Calculated properties

r²SCAN run on LiGaF4 [Cmmm] finished: volume = 10.4 Å³/atom
optB88-vdW run on YGaTe3 [Cmc21] finished: volume = 35.0 Å³/atom
PBEsol run on Al₅Rh₃ [Fmm2, #42] finished: volume = 14.2 Å³/atom
BEEF-vdW run on GaTi₂N [R-3m, #166] finished: volume = 13.2 Å³/atom
MACE-MPA-0 (machine-learned potential) run on TiZrBSe [P-6m2, #187] finished: volume = 16.2 Å³/atom
PBEsol run on YCu2Ga2 [I4/mmm] finished: volume = 16.5 Å³/atom
LDA run on InZnNO [Pmc2₁, #26] finished: volume = 13.3 Å³/atom
PET-OMAD-S (machine-learned potential) run on GaPd₂ZnSr [I-4m2, #119] finished: volume = 19.6 Å³/atom
HSE06 run on ordered PtNiGe₀.₅Si₀.₅ [P4mm, #99] finished: volume = 13.0 Å³/atom
PBEsol run on AlW₂Nb₃ [P4/mmm, #123] finished: volume = 16.5 Å³/atom
r²SCAN run on CuPt-ordered GaAlAs2 [R3m] finished: volume = 22.8 Å³/atom
PET-MAD-S 1.6 (machine-learned potential) run on Pt₅Ir [C2/m, #12] finished: volume = 15.2 Å³/atom
LDA run on ordered Sn₀.₃₇₅Ge₀.₃₇₅Si₀.₂₅ [P3m1, #156] finished: volume = 25.2 Å³/atom
vdW-DF3-opt2 run on Pt2ZrS4Te2 [P3m1] finished: volume = 21.5 Å³/atom
LDA run on MgAgInSn [Cm] finished: volume = 23.1 Å³/atom
r²SCAN run on Sn₃BaO₄ [P-62c, #190] finished: volume = 19.5 Å³/atom
PET-OMat-S (machine-learned potential) run on SnPb₂MgTe₄ [P2/m, #10] finished: volume = 32.6 Å³/atom
HSE06 run on Nb6IrPt [Pm-3] finished: volume = 17.0 Å³/atom
r2SCAN+D3(BJ) run on ordered BCl₀.₅Br₂.₅ [Pm, #6], at 2 GPa finished: volume = 25.4 Å³/atom
PET-OMAD-S (machine-learned potential) run on HgCs₄P₂ [R-3m, #166] finished: volume = 42.9 Å³/atom
PBEsol run on IrLiCs₂O₆ [Fm-3m, #225] finished: volume = 14.9 Å³/atom
CHGNet 0.3.0+D3(BJ) (machine-learned potential) run on SbI3Br2Cl6 [P-1] finished: volume = 33.6 Å³/atom
HSE06 run on InV₂C [P6₃/mmc, #194] finished: volume = 13.0 Å³/atom
PET-OMAD-S (machine-learned potential) run on Al₅CuW₂ [P4/mmm, #123] finished: volume = 14.4 Å³/atom
PBEsol run on ZrZnAg₂Te₄ [I-4, #82] finished: volume = 31.0 Å³/atom
r2SCAN+rVV10 run on Mo2SSe2Te [P3m1] finished: volume = 21.1 Å³/atom
HSE06 run on Mo₃Nb [P4/mmm, #123] finished: volume = 15.9 Å³/atom
r²SCAN run on ordered In₀.₇₅Ga₀.₂₅Se₀.₂₅S₀.₇₅ [Pm, #6], -3% biaxial strain in the (001) plane finished: volume = 23.5 Å³/atom
LDA run on Ga3Al3Sb5As [P3m1] finished: volume = 27.0 Å³/atom
r²SCAN run on orthorhombic PbCsBr₃, -2.4% uniaxial strain along [100] finished: volume = 38.2 Å³/atom; vs experiment: unstrained PbCsBr3 (Pnma): volume 39.83 Å³/atom (diffraction)
rVV10 run on AlSCl [P3m1, #156] finished: volume = 23.5 Å³/atom
r²SCAN run on 2H delafossite AlCuO₂, +0.8% biaxial strain in the (10-10) plane finished: volume = 10.0 Å³/atom; vs experiment: unstrained AlCuO2 (P63/mmc): volume 9.99 Å³/atom (diffraction)